Simulation summary

r2SCAN meta-GGA run on La4 O7 Pd1 [C2/m], -3% [100] uniaxial strain finished: m_h* (harmonic average over directions) = 2.053 mₑ, E_strain = 7.561 meV atom⁻¹, uniaxial stress (+ tensile, − compressive) = -5.164 GPa
OFR2 run on SrPtAl2 [P21/m], on the lattice of SrFeAl2 finished: density of electronic states g(E) within roughly 0.4 eV on either side of the Fermi level = 0.467 states/eV per atom
DFT (PBEsol) run on 87R-SiC [R3m], ε_biax = +2.4% in the (0001) plane finished: V/N = 10.8 Å3/atom; vs experiment: unstrained SiC (R3m): volume = 10.34 Å³/atom (diffraction)
DFT (PBEsol) run on Mg2 Mn1 S6 Y2 [C2/m], lattice fixed to that of Mg2Sc2MnS6 finished: largest atomic spin magnetic moment = 4.192 μ_B
DFT-LDA run on Ru11 Si5 [Pm-3m] (remark: doubtful: it includes the strain energy of another functional's geometry) finished: E_f = -0.16 eV per atom
DD-RSH-CAM run on C8H10N2O6 [P1] finished: calculated E_g (direct) = 7.312 eV
rev-vdW-DF2 run on ordered Ge0.5Si0.5C [R3m], under 1.5 GPa finished: V/N = 11.9 Å3/atom
DFT (PBEsol) run on Pd12 W1 [Im-3] (remark: without LO-TO splitting) finished: top zone-centre optical mode = 234 cm^-1
HISS run on Pd2 Si1 [P-62m], ε_biax = +2% in the (10-10) plane finished: calculated bandgap energy = 0.00 eV; vs experiment: unstrained Pd2 Si1 (P-62m): band gap = 0 eV (a metal, no gap)
r²SCAN+rVV10 run on C4H12F4O2Te2Pb2 [P-1], under 4.5 GPa finished: cell parameter a = 5.667 angstrom, cell parameter along the b axis = 6.963 angstrom, c-axis lattice parameter = 7.467 angstrom, D_calc = 5.297 g cm⁻³, average nearest-neighbor distance = 1.452 angstrom
PET-OMat-S (machine-learned potential) run on Cu1 Ga2 Mn1 Rh2 Ti2 [P-4m2] finished: compression modulus = 171 GPa
PET-OMat-S (machine-learned potential) run on Ba2FeNbO6 [Fm-3m] (remark: not the ground state) finished: V/N = 13.9 Å3/atom
r²SCAN+rVV10 run on Cu2 F12 Mg1 [P-4m2], under 1 GPa finished: m_h* (harmonic average over directions) = 1.829 mₑ
r2SCAN meta-GGA run on B1 In1 Li2 S4 [Ama2] finished: V/N = 18.8 Å3/atom
evGW0@r²SCAN run on tetragonal CaTiO3 [I4/mcm], +1.5% [110] uniaxial strain, lateral dimensions fixed finished: calculated E_g (direct) = 4.345 eV; vs experiment: unstrained CaTiO3 (orthorhombic perovskite, Pnma): smallest direct gap = 3.5 eV (Gamma-Gamma, approximate)
HSE06+D3 run on C14H6Mn2O6 [P-1], under 6 GPa (remark: doubtful) finished: m_h* (harmonic average over directions) = 7.311 mₑ
MS0 run on Cl3 Np1 [P6_3/m], +1.5% [0001] uniaxial strain finished: largest atomic spin magnetic moment = 3.972 μ_B, E_strain = 0.709 meV atom⁻¹, uniaxial stress (+ tensile, − compressive) = 0.601 GPa
DFT (PBEsol) run on Cd4 Se2 Sn1 Te3 [R3m] finished: V/N = 25.8 Å3/atom
DFT-LDA run on ThBi [R-3m], -1% uniaxial strain along [0001] finished: calculated bandgap energy = 0.00 eV
r²SCAN+rVV10 run on AlGa3Sn4S4 [Pm] finished: E_f = -0.45 eV per atom
TM run on Ag2 Co4 Nb1 Ti1 [P-4m2] finished: density of electronic states g(E) within roughly 0.2 eV on either side of the Fermi level = 0.481 states/eV per atom, electron spin polarization in an energy window around E_F = -76.00 %, largest atomic spin magnetic moment = 0.489 μ_B
r2SCAN meta-GGA run on Hg1 Pb2 Se1 Te2 [Imm2] finished: density of electronic states g(E) within roughly 0.2 eV on either side of the Fermi level = 0.285 states/eV per atom
DFT (PBEsol) run on tetragonal TlSe (remark: without LO-TO splitting) finished: top zone-centre optical mode = 190 cm^-1
r2SCAN meta-GGA run on Pb2 Se4 Sn1 Zn1 [Pm], lattice fixed to that of Pb2SnZnS4 finished: calculated E_g (direct) = 1.333 eV
HSE06 hybrid DFT run on Co1 Fe1 Pd6 [P4/mmm], ε_biax = -1.5% in the (001) plane finished: density of electronic states g(E) within roughly 0.2 eV on either side of the Fermi level = 0.452 states/eV per atom, electron spin polarization in an energy window around E_F = -54.80 %, largest atomic spin magnetic moment = 3.799 μ_B
PET-OMat-S (machine-learned potential) run on Fe8CoNi [P3m1] finished: Voigt–Reuss–Hill shear modulus = 118.1 GPa, VRH Young's modulus = 272.5 GPa, stiffness matrix element C11 = 316.3 GPa, stiffness matrix element C12 = 61.05 GPa, stiffness matrix element C13 = 30.10 GPa, stiffness matrix element C33 = 308.9 GPa
PET-OMat-S (machine-learned potential) run on Ga6 In1 P3 Sb4 [R3m] finished: E_f = -0.15 eV per atom
HSE06 hybrid DFT run on Cs1 Ge1 S5 Ta1 [P-1] finished: calculated E_g (direct) = 1.848 eV
HSE06 hybrid DFT run on Mn1 Zn1 [P4/mmm], lattice fixed to that of MnAl finished: net magnetic moment μ = 2.03 μ_B/atom
PET-OMat-S (machine-learned potential) run on Al1 Ga4 N1 P4 [R3m], ε_biax = -1.5% in the (0001) plane finished: E_strain = 5.104 meV atom⁻¹, average in-plane normal stress (+ tensile, − compressive) = -2.985 GPa
HSE06 hybrid DFT run on Al1 Mn1 [Pm-3m], tetrahedral spin order finished: largest atomic spin magnetic moment = 3.393 μ_B; vs experiment: Al1 Mn1 (τ, P4/mmm): ordered moment = 1.94 μB (for Mn)
HSE06 hybrid DFT run on karelianite (V2O3), +3% [11-20] uniaxial strain finished: net magnetic moment μ = 0.80 μ_B/atom